Calculated properties

Compound  Space group  System  Method  Remark  Result  lab value
Ag6GaSb  Pmm2  -  PBEsol  -  frequency of the lowest Γ-point optical mode (negative values denote imaginary frequencies) 60.15 cm^-1  -
trigonal La2O2Se  P-3m1  -3% equibiaxial strain in (0001), other strain components zero  PET-OMat-S (machine-learned potential)  -  frequency of the lowest Γ-point optical mode (negative values denote imaginary frequencies) 104.9 cm^-1  -
chalcopyrite-type ZnSnSb2  -  uniaxial strain ε = +0.8% along [001]  PET-MAD-S 1.6 (machine-learned potential)  -  frequency of the lowest Γ-point optical mode (negative values denote imaginary frequencies) 57.55 cm^-1  -
rhombohedral ordered In0.75Ga0.25As  R3m  -  PET-OMat-S (machine-learned potential)  -  frequency of the lowest Γ-point optical mode (negative values denote imaginary frequencies) 36.27 cm^-1  -
tetragonal ordered Ga0.5Al0.5P0.25As0.75  P-4m2  -  r2SCAN  -  frequency of the lowest Γ-point optical mode (negative values denote imaginary frequencies) 76.47 cm^-1; average ε∞ 9.353; directionally averaged long-wavelength refractive index 3.058  -
rhombohedral CdInAlO4  R3m  uniaxial strain ε = -0.5% along [0001]  MACE-MPA-0 (machine-learned potential)  -  frequency of the lowest Γ-point optical mode (negative values denote imaginary frequencies) 71.95 cm^-1  -
tetragonal SrAgSF  P4/nmm  uniaxial ε_[001] = -3.6%, ε⊥ = 0  PBEsol  -  frequency of the lowest Γ-point optical mode (negative values denote imaginary frequencies) 49.79 cm^-1  -
tetragonal Ge3ZrTi2O9  P4/mmm  -  SevenNet-0 (machine-learned potential)  -  frequency of the lowest Γ-point optical mode (negative values denote imaginary frequencies) -298.5 cm^-1  -
orthorhombic CaMnSnO4  Imma  -  rigid-ion Morse (force field)  -  frequency of the lowest Γ-point optical mode (negative values denote imaginary frequencies) 103.0 cm^-1  -
hexagonal Ag2O  -  (0001) plane strained biaxially by +3%  r2SCAN  -  frequency of the lowest Γ-point optical mode (negative values denote imaginary frequencies) 131.3 cm^-1  -
tetragonal ThRu2Sn2  I4/mmm  -  PET-OMat-S (machine-learned potential)  -  frequency of the lowest Γ-point optical mode (negative values denote imaginary frequencies) 23.31 cm^-1  -
β-Sn  I41/amd  -  r2SCAN  -  frequency of the lowest Γ-point optical mode (negative values denote imaginary frequencies) 48.44 cm^-1  -
LaScO3  P2/m  -  SevenNet-0 (machine-learned potential)  -  frequency of the lowest Γ-point optical mode (negative values denote imaginary frequencies) -126.6 cm^-1  -
tetragonal Sc2GaN3  I4/mmm  uniaxial strain ε = -2.4% along [001]  PET-OMat-S (machine-learned potential)  -  frequency of the lowest Γ-point optical mode (negative values denote imaginary frequencies) -102.5 cm^-1  -
InP  -  (001) plane strained biaxially by +2%  LDA  -  frequency of the lowest Γ-point optical mode (negative values denote imaginary frequencies) 296.6 cm^-1  -
MgCoO2  P3m1  -  rigid-ion Morse (force field)  not the ground state  frequency of the lowest Γ-point optical mode (negative values denote imaginary frequencies) 88.95 cm^-1  -
cubic CSiO4  F-43m  -  PBEsol  -  frequency of the lowest Γ-point optical mode (negative values denote imaginary frequencies) -210.2 cm^-1; average ε∞ 2.327; directionally averaged long-wavelength refractive index 1.526; refractive index difference ne − no 0.000  -
MgCoO3  Pm-3m  -  PBEsol  -  frequency of the lowest Γ-point optical mode (negative values denote imaginary frequencies) -231.2 cm^-1  -
hexagonal La2O3  P-3m1  -4.5% biaxial strain in the (11-20) plane, other dimensions held  PBEsol  -  frequency of the lowest Γ-point optical mode (negative values denote imaginary frequencies) 118.8 cm^-1; average ε∞ 5.038; directionally averaged long-wavelength refractive index 2.245  unstrained La2O3 (P-3m1): electronic permittivity 4 (refractive index squared), refractive index 2.03 (at 589 nm, only one index listed)
trigonal ordered HgS0.5Se0.5  P3m1  -  PET-MAD-S 1.6 (machine-learned potential)  -  frequency of the lowest Γ-point optical mode (negative values denote imaginary frequencies) 12.68 cm^-1  -
cubic Ag3SbO3  I-43m  -  SevenNet-l3i5 (machine-learned potential)  -  frequency of the lowest Γ-point optical mode (negative values denote imaginary frequencies) -151.5 cm^-1  -
romarchite (SnO)  -  -  optB86b-vdW  -  frequency of the lowest Γ-point optical mode (negative values denote imaginary frequencies) 112.0 cm^-1  -
trigonal AgAu2In3  P3m1  -  PET-OMat-S (machine-learned potential)  doubtful: it relaxed to a cell whose proportions differ from the given one's by over 8%  frequency of the lowest Γ-point optical mode (negative values denote imaginary frequencies) 24.29 cm^-1  -
hexagonal NbWAl  P-6m2  -  r2SCAN  -  frequency of the lowest Γ-point optical mode (negative values denote imaginary frequencies) -225.8 cm^-1  -
Sr3MgNb2O9  P-3m1  -  PBE  doubtful  frequency of the lowest Γ-point optical mode (negative values denote imaginary frequencies) -59.63 cm^-1  -
Sr2MgWO6  I4/m  -1% biaxial strain in the (001) plane  r2SCAN  -  frequency of the lowest Γ-point optical mode (negative values denote imaginary frequencies) 65.48 cm^-1  -
hexagonal TiAl  P-6m2  (0001) plane strained biaxially by +1%  LDA  -  frequency of the lowest Γ-point optical mode (negative values denote imaginary frequencies) 184.2 cm^-1  -
CuAu-ordered Ga2AsSb  P-4m2  -  r2SCAN  -  frequency of the lowest Γ-point optical mode (negative values denote imaginary frequencies) 67.30 cm^-1  -
tetragonal AgAu2N  P4/mmm  (001) plane strained biaxially by +1%  PET-OMat-S (machine-learned potential)  -  frequency of the lowest Γ-point optical mode (negative values denote imaginary frequencies) 26.09 cm^-1  -
2H-SiC  P63mc  -0.75% uniaxial strain along [11-20]  PBEsol  -  frequency of the lowest Γ-point optical mode (negative values denote imaginary frequencies) 252.5 cm^-1; average ε∞ 7.147; directionally averaged long-wavelength refractive index 2.673  unstrained SiC (2H, P63mc): refractive index 2.6686 (at 500 nm); unstrained SiC (P63mc): electronic permittivity 6.84 (along c, long-wavelength limit of Cauchy fit to measured indices)
gamma-CuBr  F-43m  +3% equibiaxial strain in (001), other strain components zero  rev-vdW-DF2  -  frequency of the lowest Γ-point optical mode (negative values denote imaginary frequencies) 101.6 cm^-1  -
monoclinic BaSnS2  P2_1/c  uniaxial strain ε = +2% along [010]  r2SCAN  -  frequency of the lowest Γ-point optical mode (negative values denote imaginary frequencies) 21.79 cm^-1; average ε∞ 6.191; directionally averaged long-wavelength refractive index 2.488  -